Calculated properties

| crystal | symmetry | functional | result | measured |
|---|---|---|---|---|
| CaTa2O6 (calcium metatantalate) | No. 60 | Boltzmann equation in the hybrid HSE06 | HSE06 BTE fraction of phonon thermal conductivity arising from intermode tunneling at 300 K 10.20 %; κph anisotropy ratio (max/min, 300 K, HSE06-BTE) 1.89; κL along the lowest-κL direction (HSE06, 300 K) 3.40 W/(m·K); mean relative phonon linewidth at 300 K (BTE, HSE06) 1.71 %; HSE06-BTE ⟨κl⟩ at 300 K 4.45 W/(m·K) | - |
| CdI2-type hafnium disulfide | - | full matrix elements in PBEsol, on HSE06's bands | μp (full-matrix-element calculation) 36 cm²/(V s) | - |
| Ag2CdGeSe3S | Cm | HSE06 hybrid DFT | computed Eg (direct) 1.06 eV | - |
| alpha-lithium boron nitride | - | optB86b-vdW | atomic volume 9 Å^3/atom | volume = 9.45 Å³/atom (diffraction) |